{"formula": "VMn3Se6", "sg": "R-3", "case": "under biaxial strain of -0.8% in the (0001) plane", "xc": "DFT (PBEsol)", "electronic DOS in a window of about ±0.2 eV centered on the Fermi energy [states/eV per atom]": 0.646, "spin polarisation of the electronic states near the Fermi level [%]": -6.44, "largest on-site spin moment [μB]": 2.619, "E_strained − E_unstrained [meV/atom]": 0.665, "direction-averaged in-plane stress σ_ip (positive for tension) [GPa]": -0.918}
{"formula": "TiWCSi", "sg": "R3m", "xc": "hybrid DFT (HSE06)", "electronic DOS in a window of about ±0.2 eV centered on the Fermi energy [states/eV per atom]": 0.569, "average Fermi velocity [10⁵ m/s]": 4.708}
{"formula": "Mo3Au5", "sg": "Pmm2", "case": "in the Mo3Pd5 lattice", "xc": "hybrid DFT (HSE06)", "electronic DOS in a window of about ±0.2 eV centered on the Fermi energy [states/eV per atom]": 0.340}
{"formula": "Ti3GeO", "sg": "Cmcm", "case": "in the Zr3GeO lattice", "xc": "DFT (PBEsol)", "electronic DOS in a window of about ±0.2 eV centered on the Fermi energy [states/eV per atom]": 0.889}
{"formula": "MoNi3", "sg": "Pmmn", "xc": "MS0", "electronic DOS in a window of about ±0.2 eV centered on the Fermi energy [states/eV per atom]": 0.719}
{"formula": "Ag2CoAl3", "sg": "P3m1", "xc": "PBEsol+SOC", "remark": "doubtful", "electronic DOS in a window of about ±0.2 eV centered on the Fermi energy [states/eV per atom]": 0.545}
{"formula": "Cr2GaN", "sg": "R3m", "experiment": "Cr2GaN (P63/mmc): ordered moment = 1.56 μB (for Cr, 6 K, neutron powder diffraction)", "xc": "OFR2", "electronic DOS in a window of about ±0.2 eV centered on the Fermi energy [states/eV per atom]": 0.735, "average Fermi velocity [10⁵ m/s]": 2.130, "spin polarisation of the electronic states near the Fermi level [%]": 29.30, "largest on-site spin moment [μB]": 2.286}
{"formula": "ReAgF6", "sg": "R-3", "xc": "DFT (LDA)", "electronic DOS in a window of about ±0.2 eV centered on the Fermi energy [states/eV per atom]": 0.830, "spin polarisation of the electronic states near the Fermi level [%]": 100, "largest on-site spin moment [μB]": 1.396}
{"formula": "NiWAs2", "sg": "P63/mmc", "xc": "DFT (r2SCAN)", "electronic DOS in a window of about ±0.2 eV centered on the Fermi energy [states/eV per atom]": 0.300, "Hill-averaged shear modulus G_H [GPa]": 93.10, "Young's modulus E in the Hill approximation [GPa]": 236.8, "stiffness matrix element C11 [GPa]": 262.7, "stiffness matrix element C12 [GPa]": 110.2, "stiffness matrix element C13 [GPa]": 130.4}
{"formula": "Ti3Co3Si2Ge", "sg": "P-6", "xc": "DFT (PBEsol)", "electronic DOS in a window of about ±0.2 eV centered on the Fermi energy [states/eV per atom]": 0.765}
{"formula": "MnFe3Co3Pt", "sg": "P4mm", "xc": "optB88-vdW", "remark": "not the ground state", "electronic DOS in a window of about ±0.2 eV centered on the Fermi energy [states/eV per atom]": 1.214, "spin polarisation of the electronic states near the Fermi level [%]": 2.79, "largest on-site spin moment [μB]": 2.903}
{"formula": "Ta3PdAu2", "sg": "P4/mmm", "case": "in the Ta3PdPt2 lattice", "xc": "optB88-vdW", "electronic DOS in a window of about ±0.2 eV centered on the Fermi energy [states/eV per atom]": 0.624}
{"formula": "Eu2CuAu3Ge4", "sg": "C222", "xc": "BEEF-vdW", "electronic DOS in a window of about ±0.2 eV centered on the Fermi energy [states/eV per atom]": 0.818, "spin polarisation of the electronic states near the Fermi level [%]": 64.17, "largest on-site spin moment [μB]": 6.554}
{"formula": "PuTe", "sg": "Pm-3m", "xc": "vdW-DF2", "electronic DOS in a window of about ±0.2 eV centered on the Fermi energy [states/eV per atom]": 1.326, "average Fermi velocity [10⁵ m/s]": 1.467, "spin polarisation of the electronic states near the Fermi level [%]": 95.73, "Hill-averaged shear modulus G_H [GPa]": 21.06, "Young's modulus E in the Hill approximation [GPa]": 54.46, "stiffness matrix element C11 [GPa]": 81.62}
{"formula": "Ca2Co2Cu", "sg": "Immm", "xc": "hybrid DFT (HSE06)", "electronic DOS in a window of about ±0.2 eV centered on the Fermi energy [states/eV per atom]": 0.461, "spin polarisation of the electronic states near the Fermi level [%]": -23.88, "largest on-site spin moment [μB]": 1.921}
{"formula": "SrPbBi2", "sg": "P4/mmm", "case": "on the lattice of SrGaBi2", "xc": "hybrid DFT (HSE06)", "electronic DOS in a window of about ±0.2 eV centered on the Fermi energy [states/eV per atom]": 0.565, "average Fermi velocity [10⁵ m/s]": 7.269}
{"formula": "Ti6O", "sg": "P-31m", "case": "-1% [0001] uniaxial strain", "xc": "DFT (LDA)", "electronic DOS in a window of about ±0.2 eV centered on the Fermi energy [states/eV per atom]": 0.769}
{"formula": "ScRh4Ga3", "sg": "R-3m", "xc": "DFT (r2SCAN)", "electronic DOS in a window of about ±0.2 eV centered on the Fermi energy [states/eV per atom]": 0.286, "Hill-averaged shear modulus G_H [GPa]": 80.06, "Young's modulus E in the Hill approximation [GPa]": 211.2, "stiffness matrix element C11 [GPa]": 302.4, "stiffness matrix element C12 [GPa]": 146.0, "stiffness matrix element C13 [GPa]": 131.9}
{"formula": "Ba5AuZn4", "sg": "P4/mmm", "case": "-1.5% [100] uniaxial strain", "xc": "DFT (PBEsol)", "electronic DOS in a window of about ±0.2 eV centered on the Fermi energy [states/eV per atom]": 0.841, "E_strained − E_unstrained [meV/atom]": 0.700, "uniaxial stress σ (positive in tension) [GPa]": -0.539}
{"formula": "Zr2Al3", "sg": "Fdd2", "xc": "rVV10", "electronic DOS in a window of about ±0.2 eV centered on the Fermi energy [states/eV per atom]": 0.582}
{"formula": "Sr2RuCuZn6", "sg": "C2/m", "case": "under biaxial strain of +3% in the (001) plane", "xc": "hybrid DFT (HSE06)", "electronic DOS in a window of about ±0.2 eV centered on the Fermi energy [states/eV per atom]": 0.299, "E_strained − E_unstrained [meV/atom]": 6.095, "direction-averaged in-plane stress σ_ip (positive for tension) [GPa]": 1.447}
{"formula": "NbSn2S3Se3", "sg": "R3", "case": "at 4 GPa", "xc": "DFT (r2SCAN)", "remark": "doubtful: the average over energy may be far from the value at the Fermi level itself, and can even change the other way", "electronic DOS in a window of about ±0.2 eV centered on the Fermi energy [states/eV per atom]": 0.223}
{"formula": "HfSTe", "sg": "R-3m", "case": "external pressure of 2 GPa", "xc": "rev-vdW-DF2", "electronic DOS in a window of about ±0.2 eV centered on the Fermi energy [states/eV per atom]": 0.275}
{"formula": "Sc2PdSi2", "sg": "C2/m", "case": "-1.2% [001] uniaxial strain", "xc": "hybrid DFT (HSE06)", "remark": "doubtful: the average over energy may be far from the value at the Fermi level itself, and can even change the other way", "electronic DOS in a window of about ±0.2 eV centered on the Fermi energy [states/eV per atom]": 0.521}
{"formula": "Sc5GaTe4", "sg": "I4/m", "xc": "r2SCAN-L", "electronic DOS in a window of about ±0.2 eV centered on the Fermi energy [states/eV per atom]": 0.540}
{"formula": "CoNiP", "sg": "P4/nmm", "case": "(100)-plane biaxial strain: +3%, cell clamped out of plane", "xc": "DFT (LDA)", "remark": "doubtful: the average over energy may be far from the value at the Fermi level itself, and can even change the other way", "electronic DOS in a window of about ±0.2 eV centered on the Fermi energy [states/eV per atom]": 0.255}
{"formula": "Ru4Pd4Ni", "sg": "I4/mmm", "xc": "LDA (VWN)", "electronic DOS in a window of about ±0.2 eV centered on the Fermi energy [states/eV per atom]": 1.459}
{"formula": "Fe2Rh3Pt2Ni", "sg": "Pmm2", "xc": "DFT (PBEsol)", "remark": "doubtful", "electronic DOS in a window of about ±0.2 eV centered on the Fermi energy [states/eV per atom]": 1.399}
{"formula": "MnB2", "sg": "R-3m", "xc": "OFR2", "electronic DOS in a window of about ±0.2 eV centered on the Fermi energy [states/eV per atom]": 0.583}
{"formula": "ZrIn3", "sg": "I4/mmm", "xc": "DFT (LDA)", "electronic DOS in a window of about ±0.2 eV centered on the Fermi energy [states/eV per atom]": 0.343, "average Fermi velocity [10⁵ m/s]": 6.423}
{"formula": "RhSn", "sg": "Pnma", "case": "under biaxial strain of +2.4% in the (100) plane", "xc": "DFT (r2SCAN)", "electronic DOS in a window of about ±0.2 eV centered on the Fermi energy [states/eV per atom]": 0.391, "E_strained − E_unstrained [meV/atom]": 9.174, "direction-averaged in-plane stress σ_ip (positive for tension) [GPa]": 3.330}
{"formula": "NbPd2CoSi4", "sg": "Pm", "case": "in the ZrPd2CoSi4 lattice", "xc": "DFT (PBEsol)", "electronic DOS in a window of about ±0.2 eV centered on the Fermi energy [states/eV per atom]": 0.382}